Gd3Ag2Al7 (R-3m) by r2SCAN → volume 19.6 Å³ per atom [lab value: volume 19.67 Å³/atom (diffraction)]